{"formula": "wurtzite AlN", "sg": "P63mc", "case": "(10-10) surface, 16.3 Å film", "xc": "HSE06@PBE", "theoretical band gap [eV]": 4.05, "lab value": "bulk AlN (adamantine, P63mc): band gap 6.2 eV (300 K)"}
{"formula": "orthorhombic PdNiGeSi", "sg": "Pmm2", "xc": "PBEsol", "remark": "without LO-TO splitting", "highest zone-center phonon frequency [cm-1]": 294}
{"formula": "monoclinic ZnSnPAs", "sg": "Cc", "case": "(010) face, 8.2 Å film", "xc": "PBE", "electron affinity [eV]": 4.40}
{"formula": "phi-AgIn₂", "xc": "LDA", "density of states within about 0.4 eV of the Fermi level [states/eV per atom]": 0.404}
{"formula": "monoclinic Cd₃SeTe₂", "sg": "C2", "case": "neutral selenium-on-tellurium antisite, 24-atom cell, from the pure elements", "xc": "PBEsol", "formation energy [eV]": -0.32}
{"formula": "ScSbSeTe2", "case": "neutral Se-on-Sb antisite in a sheet, 35-atom cell, from the pure elements", "xc": "optB88-vdW", "remark": "doubtful: it includes the strain energy of another functional's geometry", "formation energy [eV]": 0.97}
{"formula": "CuPt-ordered InGaSb2", "sg": "R3m", "xc": "LDA", "lattice constant a [Å]": 4.426, "lattice constant c [Å]": 21.75, "density [g/cm³]": 5.780, "mean distance to the nearest neighbour [Å]": 2.670, "shortest distance between two atoms [Å]": 2.623}
{"formula": "trirutile ZnSb₂O₆", "case": "neutral vacancy on the zinc sublattice, 36-atom cell", "xc": "PBEsol", "remark": "doubtful: the moment doesn't fit the electron count, so bands are partly filled on this k-mesh", "net spin moment of the cell [μB]": 1.492, "largest spin moment on one atom [μB]": 0.189}
{"formula": "cubic Pb₄Se₃S", "sg": "Pm3̄m", "xc": "PBE", "shear modulus (Hill average) [GPa]": 27.06, "Young's modulus (Hill average) [GPa]": 68.25, "energy of mixing from PbSe and PbS in the Fm-3m structure [meV/atom]": 9.261, "Poisson's ratio (Hill average)": 0.261, "longitudinal speed of sound in a polycrystal [km/s]": 3.287, "transverse speed of sound in a polycrystal [km/s]": 1.868}
{"formula": "Cs₂AgInCl₆ double perovskite", "xc": "PBE+D3(BJ)", "theoretical gap between filled and empty levels [eV]": 0.881}
{"formula": "trigonal WMo₃S₄Se₄", "sg": "P3m1", "case": "arsenic on the sulfur site (site 2 of 4), 25% As", "xc": "r2SCAN", "remark": "doubtful", "net spin moment of the cell [μB]": 0.444, "largest spin moment on one atom [μB]": 0.231}
{"formula": "tetragonal NiFe", "sg": "P4/nmm", "case": "(110) face, 5.3 Å film", "xc": "LDA", "density of states within about 0.2 eV of the Fermi level [states/eV per atom]": 1.218, "spin polarisation near the Fermi level [%]": -65.97, "largest spin moment on one atom [μB]": 2.982}
{"formula": "orthorhombic SbSI", "sg": "Pnma", "case": "selenium on the iodine site, 1 in 8", "xc": "PET-OMat-S (machine-learned potential)", "remark": "doubtful: it includes the strain energy of another functional's geometry", "substitution energy [eV]": 1.09}
{"formula": "orthorhombic MgZn₂Se₃", "sg": "Imm2", "case": "(010) face, 6.1 Å film", "xc": "PBE", "electron affinity [eV]": 3.79}
{"formula": "orthorhombic NbW₃Se₈", "sg": "Pmm2", "xc": "GFN1-xTB (tight binding)", "volume [Å³/atom]": 18.5}
{"formula": "orthorhombic Nb₂O₅", "sg": "Pmmn", "case": "(010) face, 19.3 Å film", "xc": "PBEsol", "surface energy [J/m2]": 0.72}
{"formula": "trigonal Ga₄Te₂SeS", "sg": "P3m1", "case": "germanium on the gallium site (site 1 of 4), 1 in 16", "xc": "PET-OMat-S+D3(BJ) (machine-learned potential)", "substitution energy [eV]": 1.28}
{"formula": "trigonal YPdAl", "sg": "P31m", "case": "lithium on the palladium site (9-fold site), 1 in 9", "xc": "PBEsol", "substitution energy [eV]": 2.13}
{"formula": "MoC", "case": "(10-10) film, about 8 Å thick, with As for the outermost C", "xc": "PBE+SOC", "density of states within about 0.2 eV of the Fermi level [states/eV per atom]": 0.719}
{"formula": "kochkarite (PbBi₄Te₇)", "case": "neutral bismuth-on-tellurium antisite (site 3 of 4), 36-atom cell", "xc": "LDA", "remark": "doubtful", "net spin moment of the cell [μB]": 0.000, "largest spin moment on one atom [μB]": 0.000}
{"formula": "In4AlP3Sb2", "sg": "R3m", "case": "(010) surface, 6.4 Å film", "xc": "PBEsol", "ionization energy [eV]": 5.04}
{"formula": "monoclinic MnPd₄Zn", "sg": "P2₁/m", "xc": "PBE", "remark": "not the ground state", "density of states within about 0.4 eV of the Fermi level [states/eV per atom]": 0.435, "spin polarisation near the Fermi level [%]": 3.24, "largest spin moment on one atom [μB]": 3.903}
{"formula": "rhombohedral Cs₄SnTe₃S", "sg": "R3m", "xc": "r2SCAN", "remark": "doubtful: it includes the strain energy of another functional's geometry", "formation energy [eV/atom]": -1.04}
{"formula": "cubic double perovskite Ba₂NaOsO₆", "case": "zirconium on the barium site, 1 in 8", "xc": "PBE", "substitution energy [eV]": -0.89}
{"formula": "rock-salt TiN", "sg": "Fm-3m", "case": "O substituting for N, 1 in 16", "xc": "PBEsol", "substitution energy [eV]": -1.61}
{"formula": "trigonal WMo₃N₄", "sg": "P3̄m1", "case": "neutral vacancy on the nitrogen sublattice (next to 3 Mo and 3 W), 32-atom cell", "xc": "r2SCAN", "density of states within about 0.4 eV of the Fermi level [states/eV per atom]": 0.387}
{"formula": "In2Ga2BAlAs6", "sg": "Cm", "xc": "optB88-vdW", "volume [Å³/atom]": 23.9}
{"formula": "B2 ScCu", "xc": "SevenNet-l3i5 (machine-learned potential)", "volume [Å³/atom]": 17.3, "lab value": "volume 17.26 Å³/atom (diffraction)"}
{"formula": "tetragonal CoCu", "sg": "P4/mmm", "xc": "revTPSS", "remark": "doubtful: it includes the strain energy of another functional's geometry", "energy of mixing from Co and Cu in the Fm-3m structure [meV/atom]": 152.4}
{"formula": "ilmenite-type ZnGeO3", "sg": "R-3", "case": "Cr substituting for Ge, 12.5% Cr", "xc": "PBEsol+U", "net spin moment of the cell [μB]": 2, "largest spin moment on one atom [μB]": 2.407}
{"formula": "monoclinic In₃GaTe₄", "sg": "Pm", "case": "sheet, 2 layers", "xc": "r2SCAN+D3(BJ)", "remark": "doubtful", "electron affinity [eV]": 4.10}
{"formula": "tetragonal LiO₄I", "sg": "I4₁/a", "case": "sheet, 1 layer", "xc": "r2SCAN+D4", "electron affinity [eV]": 5.83}